Computed values

compound & space group & system & functional & remark & result & measured \\
\hline
MnP-type NiSi & Pnma & - & vdW-DF-C09 & doubtful: it includes the strain energy of another functional's geometry & energy of formation -0.52 eV/atom & formation enthalpy -85.9 kJ/mol \\
rocksalt lutetium bismuthide & #225 & (001) facet, 12.5-Å-thick slab & GGA-PBE & - & surface energy 0.46 J/m2 & - \\
chalcopyrite ZnSnP2 & I-42d & (110) surface, 5.9 Å film & GGA-PBE & - & ionization energy 5.11 eV & ZnSnP2 (I-42d): ionisation energy 5.2 eV \\
TaNb$_{2}$N$_{3}$ & #8 & (010) facet, 5.9-Å-thick slab & GGA-PBE & - & work function 4.19 eV & - \\
GeSi2N4 & Pm & - & DFT-LDA & - & lattice constant a 7.689 Å; lattice constant b 2.947 Å; lattice constant c 7.717 Å; density 4.040 g/cm³; mean distance to the nearest neighbour 1.738 Å; β of the conventional cell 119.7 ° & - \\
TiV3Al2C2 & P3m1 & (11-20) surface, 7.3 Å film & revPBE & doubtful: it includes the strain energy of another functional's geometry & surface energy 2.70 J/m2 & - \\
In$_{6}$Se$_{5}$S & #8 & sheet, layer count 2 & PBE+D3(BJ) & doubtful & electron affinity 4.52 eV & - \\
Al$_{3}$SbAs$_{2}$ & #36 & - & PBE0@PBE & - & theoretical band gap 2.72 eV & - \\